DFT results

## Au8VO4(AsO4)7 in C2
r2SCAN results
net spin moment: 0.0 μB/atom

## Bi2Os2O7 in Fd-3m
PBEsol results
cell volume per atom: 12 Å3/atom

## Cu2Al2SeS3 in C2
HSE06 results
cell volume per atom: 19 Å3/atom

## Ca2ZnAs2 in Cmc2_1
r2SCAN results
bulk modulus K: 52 GPa

## BiNiO4(100) slab in I4_1md
r²SCAN+U results
remark: with the H2O split
energy change upon H2O adsorption on a metal or metalloid ion: -1.42 eV
relative energy of adsorption ΔEad(H2O) − ΔEad(NH3) at a surface metal or metalloid ion: -0.07 eV

## CeRhSi3 in I4mm
r2SCAN results
max. atomic moment: 0.82 μ_B
μ_0M_s: 0.00 T
magnitude of the spin polarisation of the Fermi-level density of states: 0.00 %
energy change from FM to the most stable non-FM ordering: -7 meV per magnetic atom
observed: ordered moment 0.12 μB (for Ce, in a spin-density wave, by neutron diffraction)

## Ba2ZnSb2 in Ibam
the study of doping limits (r²SCAN+rVV10, against HSE06's band edges) results
E_CBM − E_pin for n-type doping: 0.07 eV
p-type pinning energy relative to the VBM: -0.38 eV

## TiAu2 in I4/mmm
r2SCAN results
Wulff shape elongation: 1.23
Wulff shape flatness: 1
area fraction of the dominant facet family in the Wulff shape: 30 %
mean surface energy of the equilibrium morphology: 1.56 J m-2
E_form (5 nm NP): -0.275 eV/atom
ECS sphericity: 0.94

## Nd2NI3 in C2/m, (20-1) surface
r²SCAN+rVV10 results
remark: 4f levels left out
ionisation energy: 6.1 eV

## Pd17Se15 in Pm-3m
r2SCAN results
density: 8.13 g/cc
signed distance to the hull of all other phases (positive above): -5 meV per atom
energy of cohesion: 3.74 eV/atom
electronic density of states at the Fermi level N(EF): 0.43 per eV per atom
observed: density 8.33 g/cm³ (palladseite, calculated from X-ray cell)

## Ta2V2C3 in C2/m
r2SCAN results
Wulff shape elongation: 1.03
Wulff shape flatness: 1.04
area fraction of the dominant facet family in the Wulff shape: 65 %
mean surface energy of the equilibrium morphology: 2.18 J m-2
E_form (5 nm NP): -0.463 eV/atom
ECS sphericity: 0.84

## HfPtZn in Cmcm
PBEsol results
net spin moment: 0.0 μB/atom

## Co2Ta9S6 in P-62m
r2SCAN results
shear modulus of elasticity: 63 GPa
Young's modulus: 165 GPa

## MnFe2Co3 in P4/mmm
r2SCAN results
remark: 37% if the elements aren't told apart
area fraction of the dominant facet family in the Wulff shape: 22 %

## Ca2Bi2Se5 in P-3m1
HSE06 results
calculated direct band gap: 1.86 eV
density: 5.64 g/cc
signed distance to the hull of all other phases (positive above): 13 meV per atom

## Ba3Au2 in R-3
r2SCAN results
E_form: -0.7 eV/atom

## Ni2FeO4(310) slab in Fd-3m
RPBE results
adsorption energy of atomic hydrogen at the GGA-RPBE level: -1.20 eV
adsorption energy of atomic chlorine at the GGA-RPBE level: -0.41 eV
hydrogen adsorption energy minus chlorine adsorption energy calculated with the RPBE functional: -0.78 eV

## Pd3Te2 in Ibam
r2SCAN results
E_form: -0.3 eV/atom

## LaPd2Ga2 in P4/nmm
r2SCAN results
density: 8.32 g/cc
signed distance to the hull of all other phases (positive above): -12 meV per atom
energy of cohesion: 4.43 eV/atom
electronic density of states at the Fermi level N(EF): 0.65 per eV per atom

## ErNiIr(101) slab in Imma, no spin
r2SCAN results
work function φ: 3.1 eV

## YIn2Te4 in R-3m
r²SCAN+rVV10 results
energy barrier for interlayer sliding: 2.92 meV Å⁻²
sliding energy barrier (higher value if there are two interlayer gaps): 2.92 meV Å⁻²

## BaMnCuAs2 in I-4m2
r2SCAN results
minimum swap energy ΔE_swap over pairs of unlike atoms: 0.27 eV

## CoGaGe2 in Cmcm, dilute In impurity
r2SCAN results
indium heat of solution: 0.09 eV
heat of solution of indium at its solubility limit: 0.09 eV
relaxation volume of the In solute: 5.8 Å^3

## Ra3Co2O7 in P2/c
r2SCAN results
E_form: -2.0 eV/atom

## YZr2Sn in Cmcm
PBEsol results
density: 6.57 g/cc
signed distance to the hull of all other phases (positive above): -13 meV per atom
electronic density of states at the Fermi level N(EF): 0.74 per eV per atom

## Cr2Mn3Ga in P-3m1, elements: metals
r2SCAN results
minimum swap energy ΔE_swap over pairs of unlike atoms: 0.22 eV

## Sr3Ga2O6 in R-3
r2SCAN results
cell volume per atom: 16 Å3/atom

## Nb16V15TeO80 in Cm
PBEsol results
density: 3.29 g/cc
signed distance to the hull of all other phases (positive above): 14 meV per atom

## Ge4TeSe3 in R3m
r²SCAN+rVV10 results
bulk modulus K: 37 GPa
observed: Ge4TeSe3 (alloy, P63mc): bulk modulus 20 GPa (synchrotron powder XRD in a diamond anvil cell)

## Co6Ga19 in C2/m
r2SCAN results
density: 7.73 g/cc
signed distance to the hull of all other phases (positive above): 65 meV per atom
energy of cohesion: 3.41 eV/atom
electronic density of states at the Fermi level N(EF): 0.26 per eV per atom

## La7LuAg8O16(-211) slab in P-1
r2SCAN results
ionisation energy: 4.9 eV

## GaSiO3 in P-31m
r2SCAN results
density: 4.22 g/cc
signed distance to the hull of all other phases (positive above): 234 meV per atom
energy of cohesion: 5.49 eV/atom